{"formula": "rhombohedral Ba₂BiTaO₆", "case": "-1.6% strain applied along the [11-20] axis", "xc": "DFT (PBEsol)", "remark": "doubtful: the cells may differ in a second way, such as a distortion that only some of them made, so their differences needn't come from the stated change", "atomic volume [Å³/atom]": 16}
{"formula": "σ-nickel diphosphate", "xc": "r2SCAN meta-GGA", "remark": "not the ground state", "crystallographic density D_x [g/cc]": 4.277, "nearest-neighbor distance averaged over all atoms [Å]": 1.616, "a [Å]": 4.458, "lattice parameter b [Å]": 9.862, "lattice constant c [Å]": 5.188, "conventional unit cell angle β [°]": 97.32, "observed": "a = 4.475, c = 5.212 Å (diffraction, on the paper's own axes); Ni2P2O7 (β, C2/m): density = 4.1698 g/cm³ (single crystal, 853 K, X-ray density, high-temperature Weissenberg X-ray)"}
{"formula": "Lu₄CO₃", "sg": "Cmmm", "xc": "vdW-DF-cx", "theoretical bandgap [eV]": 0.0}
{"formula": "Hf₃NbSe₇Te", "sg": "P3m1", "xc": "optB88-vdW", "remark": "doubtful: it includes the strain energy of another functional's geometry", "formation energy [eV per atom]": -1.2}
{"formula": "CdBH₅", "sg": "C2/c", "xc": "r2SCAN meta-GGA", "atomic volume [Å³/atom]": 10}
{"formula": "UAl3", "sg": "Pm-3m", "case": "+1.5% uniaxial strain along [001]", "xc": "SevenNet-0 (machine-learned potential)", "remark": "not the ground state; without LO-TO splitting", "highest Γ-point phonon frequency [cm⁻¹]": 238}
{"formula": "C₂₈H₁₆N₂", "sg": "C2/c", "case": "shear strain of +3.6% between the [010] and [001] directions", "xc": "r2SCAN+D3(BJ)-ATM", "strain-induced change in total energy [meV/atom]": 0.076, "shear stress [GPa]": 0.072}
{"formula": "antimony(III) iodide", "sg": "P-31m", "xc": "r2SCAN+rVV10", "polycrystalline shear modulus in the Voigt-Reuss-Hill approximation [GPa]": 6.85, "modulus of elasticity (Hill average) [GPa]": 17.34, "single-crystal elastic constant C11 [GPa]": 29.63, "single-crystal elastic constant C12 [GPa]": 8.81, "single-crystal elastic constant C13 [GPa]": 4.74}
{"formula": "Ca2Ir4InGe3", "sg": "P-4m2", "case": "-1.2% uniaxial strain along [001]", "xc": "MACE-MPA-0 (machine-learned potential)", "strain-induced change in total energy [meV/atom]": 0.626, "σ_uniaxial (tensile > 0) [GPa]": -0.857}
{"formula": "carbon diselenide", "sg": "P4₂/mnm", "xc": "optB86b-vdW", "effective mass of electrons [mₑ]": 1.25}
{"formula": "Si₃C₂Ge", "sg": "Cm", "case": "biaxially strained by +1.5% in the (001) plane, cell otherwise fixed", "xc": "DFT (PBEsol)", "electronic DOS in a window of about ±0.4 eV centered on the Fermi energy [states/eV per atom]": 0.139, "strain-induced change in total energy [meV/atom]": 5.769, "average in-plane stress (tensile positive) [GPa]": 4.817}
{"formula": "B₄NP₂As", "sg": "P3m1", "xc": "DFT (PBEsol)", "remark": "without LO-TO splitting", "highest Γ-point phonon frequency [cm⁻¹]": 937}
{"formula": "Mn₂Cr₃GaS₈", "sg": "R-3m", "xc": "r2SCAN meta-GGA", "remark": "not the ground state", "formation energy [eV per atom]": -1.1}
{"formula": "CaLaPt₂Ni₆B₂", "sg": "P6/mmm", "case": "+1% (0001) biaxial strain", "xc": "WC", "atomic volume [Å³/atom]": 14}
{"formula": "Sr₂BO₃Br", "sg": "P321", "xc": "MACE-MPA-0 (machine-learned potential)", "frequency of the lowest Γ-point optical mode (negative values denote imaginary frequencies) [cm⁻¹]": -43.96}
{"formula": "Ga₇P₂N₄Sb", "sg": "R3m", "xc": "r2SCAN meta-GGA", "atomic volume [Å³/atom]": 16}
{"formula": "Y₂BiTe", "sg": "Imma", "xc": "SevenNet-0 (machine-learned potential)", "atomic volume [Å³/atom]": 31}
{"formula": "La₂CrIr₃P₄", "sg": "P-4m2", "xc": "MACE-MPA-0 (machine-learned potential)", "single-crystal elastic constant C44 [GPa]": 60.98, "Poisson's ratio (Hill)": 0.306, "polycrystalline P-wave velocity [km/s]": 4.609, "isotropic aggregate V_S [km/s]": 2.437, "Debye temperature from elastic wave velocities [K]": 313.7}
{"formula": "C₂H₄FNS", "sg": "P-1", "xc": "TM", "theoretical bandgap [eV]": 2.8}
{"formula": "Co₃GaAl₂In", "sg": "C2/m", "case": "-3% (001) biaxial strain", "xc": "r2SCAN meta-GGA", "theoretical bandgap [eV]": 0.0}
{"formula": "Nb₃In", "sg": "Pm-3n", "case": "+0.75% strain applied along the [110] axis", "xc": "DFT (PBEsol)", "atomic volume [Å³/atom]": 18, "observed": "unstrained Nb3In (Pm-3n): volume = 18.64 Å³/atom (diffraction)"}
{"formula": "Hf₃TiO₈", "sg": "R-3m", "xc": "r2SCAN meta-GGA", "harmonic mean of the directional hole effective masses [mₑ]": 0.736}
{"formula": "BaAgF6", "sg": "C2/m", "xc": "OFR2", "formation energy [eV per atom]": -2.1}
{"formula": "Ni₂Cu₃", "sg": "Immm", "case": "-1% (100) biaxial strain", "xc": "HSE06 hybrid DFT", "magnetic moment per atom [μB per atom]": 0.3}